DFT results

## ZnO (R3m)
PET-OMAD-S (machine-learned potential) results
remark: without LO-TO splitting
highest-frequency Γ mode without LO–TO splitting: 534 1/cm
experiment: ZnO (P63mc): highest zone-centre phonon 551.7 cm⁻¹ (single crystal, 10 K, inelastic neutron scattering)

## L12 PtFe₃, under biaxial strain of -2.4% in the (110) plane
HSE06 results
remark: without LO-TO splitting
highest-frequency Γ mode without LO–TO splitting: 269 1/cm